First-principles data

[LDA] 15R-zinc sulphide: cell volume per atom = 19.0 Å³/atom [expt.: volume = 19.85 Å³/atom (15-layer polytype, diffraction)]
[r2SCAN+D3(BJ)] Pt2PdSe6 in P-31m, P-31m order with 67% unlike pairs: length of lattice vector a = 6.487 Å, unit-cell parameter c = 5.022 Å, ρ_calc = 8.806 g/cm^3, average distance from each atom to its closest neighbor = 2.513 Å
[M05-2X] tetragonal yttrium chromium aluminum oxide Y2CrAlO6 in P4/mmm, No. 123 (remark: not the ground state): largest single-site spin moment (m_max) = 2.789 μB
[optB88-vdW] monoclinic intermetallic Au4Ag2Cd3 in C2/m, No. 12, -2.4% biaxial strain in the (010) plane: cell volume per atom = 19.2 Å³/atom